Computed values

formula	symmetry	system	method	result	observed
fluorite-type MgF2	Fm-3m	-	r2SCANh	theoretical smallest direct gap 9.137 eV	MgF2 (P42/mnm): band gap = 12.4 eV (reflectance)
orthorhombic Ga$_{2}$SSe$_{2}$	#44	(001) plane strained biaxially by -1%	M06	theoretical smallest direct gap 3.102 eV	-
Tl2SiSe3	P-1	-0.8% biaxial strain in the (001) plane	HSE06	theoretical smallest direct gap 2.543 eV; energy relative to the unstrained cell 0.275 meV/atom; mean in-plane stress, positive in tension -0.158 GPa	-
orthorhombic BrH$_{3}$Si	#36	external pressure of 1 GPa	PBE0	theoretical smallest direct gap 6.808 eV	-
monoclinic ordered AgAlS$_{0.5}$Se$_{1.5}$	#5	-	HSE06	theoretical smallest direct gap 2.512 eV	-
Zn2SeCl2	P-3m1	-	M06-SX	theoretical smallest direct gap 2.807 eV	-
FrAu2CuTe2	C2/m, monoclinic	-	HISS	theoretical smallest direct gap 1.876 eV	-
TiSi2C3	P3m1	-	MS1	theoretical smallest direct gap 1.491 eV	-